Crystal  Symmetry  Case  Theory  Remark  Result  observed
Ge2N2O  Cmc2_1, no. 36  -  PBEsol  doubtful  ⟨d_NN⟩ 1.804 Å  -
MgCd3Zn4O8  P3m1, no. 156  +2.25% (0001) biaxial strain  CHGNet 0.3.0 (machine-learned potential)  -  V/N 14.4 Å^3/atom  -
Mn3PtNi2Sb3  P3m1, no. 156  -2% (0001) biaxial strain  PBEsol  -  unit-cell edge length a 4.099 Å; lattice constant c 10.54 Å; ρ 9.124 g cm⁻³; ⟨d_NN⟩ 2.519 Å; shortest center-to-vertex distance in the Mn coordination polyhedron 2.510 Å; largest Mn–ligand distance in the first coordination shell 2.922 Å  -
Sc4TiN4P  Cm  -4.5% biaxial strain in the (100) plane, other dimensions held  MACE-MPA-0 (machine-learned potential)  -  strain energy 67.64 meV/atom; mean in-plane stress σ_∥ (positive = tensile) -22.56 GPa  -
TiMoCoNi  F-43m  -  PBE  -  lowest zone-center optical phonon frequency (negative if imaginary) 165.7 cm-1  -
Sn2S2SeTe  -  2D form  PBE  doubtful: the cells may differ in a second way, such as a distortion that only some of them made, so their differences needn't come from the stated change  work function Φ 5.03 eV  -
trigonal elemental selenium  -  3 GPa  PBE+D3(BJ)  -  unit-cell edge length a 3.871 Å; lattice constant c 5.157 Å; ρ 5.878 g cm⁻³; ⟨d_NN⟩ 2.463 Å; shortest center-to-vertex distance in the Se coordination polyhedron 2.463 Å; largest Se–ligand distance in the first coordination shell 2.463 Å  Se (A8, P3121) at ambient pressure: a = 4.35, c = 4.96 Å; Se (α, blue, hexagonal, P3121) at ambient pressure: density 4.79 g/cm³ (293 K)
GeSc3SbSe7  P3m1, no. 156  -  PET-OMat-S (machine-learned potential)  doubtful: it includes the strain energy of another functional's geometry  enthalpy of formation -1.11 eV per atom  -
WMo3S8  Imm2, no. 44  +2.4% (010) biaxial strain  r2SCAN  -  direction-averaged hole mass m_h (harmonic mean) 0.591 m_e  -
GaIn3N4  Pm, no. 6  -1% (001) biaxial strain  GFN1-xTB (tight binding)  -  strain energy 1.528 meV/atom; mean in-plane stress σ_∥ (positive = tensile) -1.404 GPa  -
Nowotny–Juza lithium zinc arsenide  -  -  PBE  -  V/N 17.8 Å^3/atom  -
InAlN2  P3m1  -  PBE  doubtful  static k value 12.4  -
wurtzite ZnS  P63mc  -  PET-OMAD-S (machine-learned potential)  without LO-TO splitting  highest Γ-point phonon frequency 337 cm-1  ZnS (F-43m): highest zone-centre phonon 278 cm⁻¹ (at 16 K, by Raman scattering)
TaRhCo2  P4/mmm  -  r2SCAN  -  enthalpy of formation -0.24 eV per atom  -
orthorhombic germanium(II) sulfide  Pnma, no. 62  -  rVV10  -  V/N 22.2 Å^3/atom  volume 20.54 Å³/atom (diffraction)
Ga2AlBP4  R3m, no. 160  -  LDA  -  V/N 17.7 Å^3/atom  -
GaB7N4P4  Pmm2  -  PBE+D3(BJ)  -  largest B–ligand distance in the first coordination shell 1.778 Å  -
Sr2TiNbO6  P4/mmm, no. 123  uniaxial strain ε = +1.6% along [100]  MACE-MPA-0 (machine-learned potential)  -  V/N 13.1 Å^3/atom  -
YSc6InN8  C2/m, no. 12  -  HSEsol  -  theoretical E_gap 1.33 eV  -
zinc monoxide (ZnO)  F-43m, no. 216  -  SevenNet-l3i5 (machine-learned potential)  -  V/N 12.4 Å^3/atom  ZnO (P63mc): volume 11.90 Å³/atom (298 K, diffraction)
1T-hafnium(IV) sulfide  -  -3.6% (0001) biaxial strain  PET-OMat-S+D3(BJ) (machine-learned potential)  -  V/N 20.3 Å^3/atom  -
TiVSi2  Cmmm, no. 65  8 GPa  PET-MAD-S 1.6 (machine-learned potential)  -  V/N 12.9 Å^3/atom  -
Al4NPAs2  R3m, no. 160  -  r2SCAN  -  unit-cell edge length a 3.761 Å; lattice constant c 37.03 Å; ρ 3.325 g cm⁻³; ⟨d_NN⟩ 2.220 Å; shortest center-to-vertex distance in the As coordination polyhedron 2.370 Å; largest As–ligand distance in the first coordination shell 2.437 Å  -
Co2Cl3Br3  -  sheet  r2SCAN  doubtful  electron affinity χ 5.56 eV  -